Simulation summary

TaNbAsP in Pc by r²SCAN → theoretical band gap 0.00 eV
CuIn₂AsSe₂ in I-4m2, +3% biaxial strain in the (001) plane by WC → theoretical band gap 0.00 eV
LuNbS4 in C2/c by HSE06 → theoretical band gap 0.87 eV
monoclinic NO₂ by DD-RSH-CAM → theoretical band gap 7.28 eV
Sr₂AuP in R-3m by HSE06 → theoretical band gap 0.90 eV
Sc₃AlSi₂ in Immm, +2.25% shear strain between [100] and [010] by HSE06 → theoretical band gap 0.00 eV
AlAg₂InO₄ in P-3m1 by DSH → theoretical band gap 2.75 eV
SnGe3Se8 in C2 by HSE06 → theoretical band gap 2.23 eV
Sn5Ge4Si3 in Cm by r2SCAN+SOC → theoretical band gap 0.00 eV
Mg₂HfZn₆ in P6/mmm by HSE06 → theoretical band gap 0.00 eV
HfZr₄Zn in P4/mmm by HSE06 → theoretical band gap 0.00 eV
Mg₂HgZn₅Se₈ in P3m1, +1.5% uniaxial strain along [11-20] by r²SCAN → theoretical band gap 1.01 eV
Al₃BP₃As in Pmm2, +1% biaxial strain in the (001) plane by MGGAC → theoretical band gap 1.57 eV
HfSn3SSe7 in P3m1 by SCAN → theoretical band gap 0.74 eV
orthorhombic LaScO3 in Pnma, +1.6% biaxial strain in the (001) plane, other dimensions held by HSE06 → theoretical band gap 5.83 eV; vs experiment: unstrained LaScO3 (Pnma): band gap 6.0 eV (onset of optical conductivity)
CsAgZnSe₂ in I-4m2 by HSE06 → theoretical band gap 1.64 eV
Co₃Ni in Pm-3m, at 6 GPa by revTPSS → theoretical band gap 0.00 eV
CoPtCu₁₀ in C2/m by WC → theoretical band gap 0.00 eV
Heusler ScPd2Sn in Fm-3m by OFR2 → theoretical band gap 0.00 eV; vs experiment: band gap 0 eV (BiF3 type, a metal, no gap)
InGa2AlSbAs3 in Amm2 by PBEsol → theoretical band gap 0.00 eV
Ir₂AuZn₄ in Cmmm by BLYP → theoretical band gap 0.00 eV
As₄Se₃ in R-3m by HSE06+D3(BJ) → theoretical band gap 0.00 eV
BaMgO2 in P4/nmm, at 4 GPa by vdW-DF3-opt2 → theoretical band gap 2.69 eV
ZrNiAuAl in P-3m1 by HSE06 → theoretical band gap 0.00 eV
SbPSSe₂ in Cm by HSE06+D3(BJ) → theoretical band gap 0.55 eV
Sr3P2 in P-3m1 by HSE03 → theoretical band gap 1.03 eV
GaOCl in Pmmn by HSE06+D3(BJ) → theoretical band gap 5.44 eV
CdSe in P3₁21 by HSE06 (remark: doubtful: the cell's symmetry or starting geometry may have kept it from a lower structure) → theoretical band gap 0.92 eV; vs experiment: CdSe (phase not stated): band gap 1.8 eV (300 K, direct; wurtzite or zinc blende not distinguished)
AlNbO₄ in F-43m, on the lattice of GaNbO4 by DSH → theoretical band gap 9.34 eV
MgZrTiO₅ in Cmc2₁, at 8 GPa by HSE06 → theoretical band gap 5.10 eV
LaTiBiO₆ in P312, on the lattice of LaZrBiO6 by PBEsol → theoretical band gap 1.39 eV
Ti₂SiSb₃ in P-4m2 by AM05 → theoretical band gap 0.00 eV